Computed values

According to DD-RSH-CAM, SrKAs (P4/nmm) (using the KSrSb cell parameters) has a lowest photon energy hν with α ≥ 10 μm⁻¹ of 2.357 eV, a R(589 nm) of 23.28 %, an index of refraction n for 589 nm light of 2.828, an extinction coefficient k at 589 nm of 0.305, an index of refraction n for 193 nm light of 0.775 and an extinction coefficient k at 193 nm of 0.888.
At the HSE06 level, SrCsBr3 (P4/mbm) shows a lowest photon energy hν with α ≥ 10 μm⁻¹ of 6.604 eV, a R(589 nm) of 6.404 %, an index of refraction n for 589 nm light of 1.678, an extinction coefficient k at 589 nm of 0.000, an index of refraction n for 193 nm light of 2.175 and an extinction coefficient k at 193 nm of 0.112.
According to r2SCAN, zincblende MgSe (F-43m) ((001)-plane biaxial strain: +3%, cell clamped out of plane) has a lowest photon energy hν with α ≥ 10 μm⁻¹ of 4.224 eV, a R(589 nm) of 14.30 %, an index of refraction n for 589 nm light of 2.216, an extinction coefficient k at 589 nm of 0.000, an index of refraction n for 193 nm light of 1.831 and an extinction coefficient k at 193 nm of 1.421. In the lab, unstrained MgSe (rock salt, Fm-3m) shows a refractive index of 2.44 (at 589 nm).
According to r2SCAN, SrB2O4 (Cccm) has a lowest photon energy hν with α ≥ 10 μm⁻¹ of 8.684 eV, a R(589 nm) of 6.420 %, an index of refraction n for 589 nm light of 1.679, an extinction coefficient k at 589 nm of 0.000, an index of refraction n for 193 nm light of 1.830 and an extinction coefficient k at 193 nm of 0.050. Experiment gives SrB2O4 (Pbcn) a refractive index of 1.66 (powder, at 589 nm, greatest principal value, grain immersion).
At the PBEsol level, CuScO3 (Pbcm) shows a lowest photon energy hν with α ≥ 10 μm⁻¹ of 1.464 eV, a R(589 nm) of 42.86 %, an index of refraction n for 589 nm light of 2.813, an extinction coefficient k at 589 nm of 2.270, an index of refraction n for 193 nm light of 2.328 and an extinction coefficient k at 193 nm of 1.348.
At the PBEsol level, FeLa3O6 (Cmc21) shows a lowest photon energy hν with α ≥ 10 μm⁻¹ of 2.944 eV, a R(589 nm) of 17.36 %, an index of refraction n for 589 nm light of 2.429, an extinction coefficient k at 589 nm of 0.000, an index of refraction n for 193 nm light of 2.154 and an extinction coefficient k at 193 nm of 1.221.
At the r2SCAN level, Sn2Ba3GeF18 (R32) shows a lowest photon energy hν with α ≥ 10 μm⁻¹ of 7.315 eV, a R(589 nm) of 3.329 %, an index of refraction n for 589 nm light of 1.446, an extinction coefficient k at 589 nm of 0.000, an index of refraction n for 193 nm light of 1.599 and an extinction coefficient k at 193 nm of 0.000.
According to N12, ordered Ga0.4Al0.6P (Cm) has a lowest photon energy hν with α ≥ 10 μm⁻¹ of 3.140 eV, a R(589 nm) of 28.95 %, an index of refraction n for 589 nm light of 3.330, an extinction coefficient k at 589 nm of 0.000, an index of refraction n for 193 nm light of 1.303 and an extinction coefficient k at 193 nm of 2.819.
At the HSE06 level, TaNaF6 (R-3m) shows a lowest photon energy hν with α ≥ 10 μm⁻¹ of 8.657 eV, a R(589 nm) of 2.718 %, an index of refraction n for 589 nm light of 1.395, an extinction coefficient k at 589 nm of 0.000, an index of refraction n for 193 nm light of 1.517 and an extinction coefficient k at 193 nm of 0.000.
According to DD-RSH-CAM, CsScSe2O8 (P-3m1) has a lowest photon energy hν with α ≥ 10 μm⁻¹ of 9.372 eV, a R(589 nm) of 4.298 %, an index of refraction n for 589 nm light of 1.523, an extinction coefficient k at 589 nm of 0.000, an index of refraction n for 193 nm light of 1.626 and an extinction coefficient k at 193 nm of 0.000.
At the mBEEF level, GdGaO3 (Pm-3m) shows a lowest photon energy hν with α ≥ 10 μm⁻¹ of 4.622 eV, a R(589 nm) of 15.61 %, an index of refraction n for 589 nm light of 2.307, an extinction coefficient k at 589 nm of 0.000, an index of refraction n for 193 nm light of 2.444 and an extinction coefficient k at 193 nm of 1.055.
At the r2SCAN+rVV10 level, ZnGeP2 (Pmn21) shows a lowest photon energy hν with α ≥ 10 μm⁻¹ of 1.967 eV, a R(589 nm) of 36.68 %, an index of refraction n for 589 nm light of 3.991, an extinction coefficient k at 589 nm of 0.549, an index of refraction n for 193 nm light of 1.641 and an extinction coefficient k at 193 nm of 2.687. Experimentally, ZnGeP2 (I-42d) has a refractive index of 3.14 (at 2300 nm).
At the HSE06 level, SnAlAuSe4 (C2) (C2 ordering) shows a lowest photon energy hν with α ≥ 10 μm⁻¹ of 1.380 eV, a R(589 nm) of 28.97 %, an index of refraction n for 589 nm light of 3.124, an extinction coefficient k at 589 nm of 0.764, an index of refraction n for 193 nm light of 2.076 and an extinction coefficient k at 193 nm of 2.008.
According to MS-B86bl, ordered Hf0.25Zr0.75O2 (P422) has a lowest photon energy hν with α ≥ 10 μm⁻¹ of 4.827 eV, a R(589 nm) of 16.16 %, an index of refraction n for 589 nm light of 2.344, an extinction coefficient k at 589 nm of 0.000, an index of refraction n for 193 nm light of 2.759 and an extinction coefficient k at 193 nm of 0.991.
At the HSE06 level, Sn2BiScBa2O9 (Cmmm) (using the Ba2ScBiPb2O9 cell parameters) shows a lowest photon energy hν with α ≥ 10 μm⁻¹ of 3.750 eV, a R(589 nm) of 15.66 %, an index of refraction n for 589 nm light of 2.309, an extinction coefficient k at 589 nm of 0.000, an index of refraction n for 193 nm light of 1.678 and an extinction coefficient k at 193 nm of 0.852.
At the r2SCAN level, GaAuSe2 (P42/m) shows a lowest photon energy hν with α ≥ 10 μm⁻¹ of 3.216 eV, a R(589 nm) of 19.46 %, an index of refraction n for 589 nm light of 2.579, an extinction coefficient k at 589 nm of 0.000, an index of refraction n for 193 nm light of 2.270 and an extinction coefficient k at 193 nm of 2.053.
At the r2SCAN0 level, Cu2InBSe4 (C2) shows a lowest photon energy hν with α ≥ 10 μm⁻¹ of 3.458 eV, a R(589 nm) of 22.78 %, an index of refraction n for 589 nm light of 2.826, an extinction coefficient k at 589 nm of 0.000, an index of refraction n for 193 nm light of 2.953 and an extinction coefficient k at 193 nm of 1.153.
According to LDA, Pb2BaTe3 (P-3m1) ((0001) biaxial strain, ε = +0.5%) has a lowest photon energy hν with α ≥ 10 μm⁻¹ of 1.752 eV, a R(589 nm) of 53.55 %, an index of refraction n for 589 nm light of 5.838, an extinction coefficient k at 589 nm of 1.875, an index of refraction n for 193 nm light of 1.393 and an extinction coefficient k at 193 nm of 1.244.
According to rev-vdW-DF2, Hf2Pt2S3Se5 (Pm) has a lowest photon energy hν with α ≥ 10 μm⁻¹ of 1.393 eV, a R(589 nm) of 55.29 %, an index of refraction n for 589 nm light of 4.297, an extinction coefficient k at 589 nm of 3.222, an index of refraction n for 193 nm light of 2.257 and an extinction coefficient k at 193 nm of 2.088.
According to PBEsol, Au3LiNaKP2 (R3m) has a lowest photon energy hν with α ≥ 10 μm⁻¹ of 0.821 eV, an index of refraction n for 589 nm light of 3.019, an index of refraction n for 193 nm light of 1.288 and an extinction coefficient k at 193 nm of 1.388.
At the LDA level, TlLi2AsS4 (I-42m) ((100) biaxial strain, ε = +1.5%) shows a lowest photon energy hν with α ≥ 10 μm⁻¹ of 2.446 eV, a R(589 nm) of 26.94 %, an index of refraction n for 589 nm light of 3.127, an extinction coefficient k at 589 nm of 0.299, an index of refraction n for 193 nm light of 1.644 and an extinction coefficient k at 193 nm of 2.026.
At the TPSS level, SrAl2O4 (P21) shows a lowest photon energy hν with α ≥ 10 μm⁻¹ of 5.891 eV, a R(589 nm) of 7.024 %, an index of refraction n for 589 nm light of 1.721, an extinction coefficient k at 589 nm of 0.000, an index of refraction n for 193 nm light of 2.086 and an extinction coefficient k at 193 nm of 0.213. In the lab, it shows a refractive index of 1.663 (at 589 nm, greatest principal value).
At the HSE06+D3(BJ) level, SeO3 (P-421c) shows a lowest photon energy hν with α ≥ 10 μm⁻¹ of 5.115 eV, a R(589 nm) of 8.652 %, an index of refraction n for 589 nm light of 1.833, an extinction coefficient k at 589 nm of 0.000, an index of refraction n for 193 nm light of 1.887 and an extinction coefficient k at 193 nm of 1.011.
According to MVS, AlGa4InN6 (P3) (uniaxially strained by -1.5% along [0001]) has a lowest photon energy hν with α ≥ 10 μm⁻¹ of 4.128 eV, a R(589 nm) of 15.98 %, an index of refraction n for 589 nm light of 2.332, an extinction coefficient k at 589 nm of 0.000, an index of refraction n for 193 nm light of 2.744 and an extinction coefficient k at 193 nm of 0.867.
According to r2SCAN, Pb2HfSrO6 (F-43m) (using the CaHfPb2O6 cell parameters) has a lowest photon energy hν with α ≥ 10 μm⁻¹ of 4.050 eV, a R(589 nm) of 16.47 %, an index of refraction n for 589 nm light of 2.366, an extinction coefficient k at 589 nm of 0.000, an index of refraction n for 193 nm light of 1.852 and an extinction coefficient k at 193 nm of 1.012.
At the r2SCAN level, Mg2PbSnSe2Te2 (P3m1) ((0001) biaxial strain, ε = -3%) shows a lowest photon energy hν with α ≥ 10 μm⁻¹ of 2.348 eV, a R(589 nm) of 32.84 %, an index of refraction n for 589 nm light of 3.682, an extinction coefficient k at 589 nm of 0.081, an index of refraction n for 193 nm light of 1.729 and an extinction coefficient k at 193 nm of 1.684.
According to GW (G0W0@HSE06), Ga2Al4As5P (P3m1) has a lowest photon energy hν with α ≥ 10 μm⁻¹ of 3.607 eV, a R(589 nm) of 25.71 %, an index of refraction n for 589 nm light of 3.057, an extinction coefficient k at 589 nm of 0.000, an index of refraction n for 193 nm light of 2.342 and an extinction coefficient k at 193 nm of 3.115.
At the HSE06+D3(BJ) level, Bi4Ge3O12 (I4/mmm) (under uniaxial strain of +4.5% in the [110] direction, other dimensions fixed) shows a lowest photon energy hν with α ≥ 10 μm⁻¹ of 4.903 eV, a R(589 nm) of 16.30 %, an index of refraction n for 589 nm light of 2.354, an extinction coefficient k at 589 nm of 0.000, an index of refraction n for 193 nm light of 2.976 and an extinction coefficient k at 193 nm of 1.615. As measured, unstrained Bi4Ge3O12 (phase not stated) has a refractive index of 2.15 (single crystal, scintillator).
According to HSE06+D3, Al2SeSCl2 (Pm) (+2.4% uniaxial strain along [010]) has a lowest photon energy hν with α ≥ 10 μm⁻¹ of 5.338 eV, a R(589 nm) of 10.58 %, an index of refraction n for 589 nm light of 1.964, an extinction coefficient k at 589 nm of 0.000, an index of refraction n for 193 nm light of 2.815 and an extinction coefficient k at 193 nm of 0.578.
At the PBEsol level, SnPb5S3Te3 (P3m1) shows a lowest photon energy hν with α ≥ 10 μm⁻¹ of 1.130 eV, a R(589 nm) of 65.19 %, an index of refraction n for 589 nm light of 5.566, an extinction coefficient k at 589 nm of 4.566, an index of refraction n for 193 nm light of 1.276 and an extinction coefficient k at 193 nm of 1.688.
According to HSE06, VNbCaO6 (P-1) (P-1-type order, 33% pairs of dissimilar atoms) has a lowest photon energy hν with α ≥ 10 μm⁻¹ of 4.646 eV, a R(589 nm) of 13.13 %, an index of refraction n for 589 nm light of 2.137, an extinction coefficient k at 589 nm of 0.000, an index of refraction n for 193 nm light of 2.543 and an extinction coefficient k at 193 nm of 0.787.
At the RS-DDH level, HfCdN2 (I41/amd) shows a lowest photon energy hν with α ≥ 10 μm⁻¹ of 3.376 eV, a R(589 nm) of 26.01 %, an index of refraction n for 589 nm light of 3.082, an extinction coefficient k at 589 nm of 0.000, an index of refraction n for 193 nm light of 2.179 and an extinction coefficient k at 193 nm of 1.470.